DFT results

Mn$_{3}$B (Cmcm, No. 63) by r2SCAN -> calculated bandgap energy 0.00 eV
PZT 75/25 (Pm, No. 6) by HSE06 -> calculated bandgap energy 3.89 eV
Ag$_{2}$BeGeO$_{4}$ (I-4, No. 82) by HSE06 -> calculated bandgap energy 2.20 eV
Nd$_{3}$GaO$_{6}$ (Cmc2$_{1}$, No. 36) by DD-RSH-CAM (remark: 4f levels left out) -> calculated bandgap energy 6.61 eV
SrTiN$_{2}$ (P4/nmm, No. 129) by HSE06 -> calculated bandgap energy 1.99 eV [observed: band gap = 1.63 eV (polycrystal, optical absorption edge)]
MgV$_{2}$O$_{5}$ (Cmcm, No. 63) by HSE06 -> calculated bandgap energy 3.84 eV
CeMgSbN (P4/nmm, No. 129) by r2SCAN+rVV10 -> calculated bandgap energy 0.36 eV
Mg$_{2}$NbN$_{3}$ (C2/c, No. 15) by HSE06 -> calculated bandgap energy 1.96 eV
Ba$_{2}$OTe (P4/nmm, No. 129) by DD-RSH-CAM with spin-orbit coupling -> calculated bandgap energy 2.99 eV [observed: optical gap = 3.0 eV (approximate value)]
SrRhBi (Pnma, No. 62) by r2SCAN -> calculated bandgap energy 0.00 eV
Ag$_{2}$HgSiSe$_{4}$ (I-42m, No. 121) by HSE06 -> calculated bandgap energy 0.89 eV
Bi$_{2}$Mg$_{4}$O$_{9}$ (P-3c1, No. 165) by r2SCAN -> calculated bandgap energy 1.85 eV
BaHfO9Si3 (P-6c2) by HSE06 -> calculated bandgap energy 6.48 eV
magnesium thioaluminate (R-3m, No. 166) by HSE06 -> calculated bandgap energy 2.98 eV [observed: MgAl2S4 (Pnma): band gap = 4.14 eV (single crystal, 300 K, optical energy gap)]
Y$_{2}$IrO$_{6}$ (P2$_{1}$/c, No. 14) by HSE06 -> calculated bandgap energy 1.83 eV
niobium dioxide (P2$_{1}$/c, No. 14) by HSE06 -> calculated bandgap energy 1.16 eV [observed: NbO2 (I41/a): band gap = 0.88 eV]
Gd$_{4}$Te$_{7}$ (P-4m2, No. 115) by r2SCAN+rVV10 -> calculated bandgap energy 0.00 eV
LuWO$_{4}$ (P2/c, No. 13) by HSE06 -> calculated bandgap energy 1.53 eV
KZrSnF7 (Pnma) by PBE0 -> calculated bandgap energy 6.47 eV
Ca5PN5 (Pbcm) by HSE06 -> calculated bandgap energy 2.94 eV
Ca$_{3}$GdTe$_{4}$ (Pmmm, No. 47) by HSE06 -> calculated bandgap energy 0.00 eV
NbIBr$_{3}$ (Immm, No. 71) by r2SCAN+rVV10 -> calculated bandgap energy 1.05 eV
wulfenite (PbMoO4) (I41/a) by G0W0 with spin-orbit coupling -> calculated bandgap energy 4.25 eV
hafnium carbodiimide (Pbcn, No. 60) by r2SCAN -> calculated bandgap energy 3.08 eV
Mg4CdSe5 (P3m1) by TASK -> calculated bandgap energy 3.24 eV
BaGaAlO4 (C2) by G0W0 with spin-orbit coupling -> calculated bandgap energy 6.41 eV
GeV2O7 (Pa-3) by HSE06 -> calculated bandgap energy 3.95 eV
BeZnSi2P4 (I-4) by TASK -> calculated bandgap energy 1.96 eV
tetragonal magnesium fluoride by DD-r2SCANH -> calculated bandgap energy 13.74 eV [observed: band gap = 12.4 eV (reflectance)]
In$_{4}$(P$_{2}$S$_{6}$)$_{3}$ (P2$_{1}$/c, No. 14) by HSE06 -> calculated bandgap energy 2.54 eV
Li$_{2}$SnN$_{2}$ (P-3m1, No. 164) by r2SCAN -> calculated bandgap energy 2.54 eV
pyrolusite (manganese dioxide) by HSE06 -> calculated bandgap energy 2.15 eV [observed: band gap = 0.26 eV (powder)]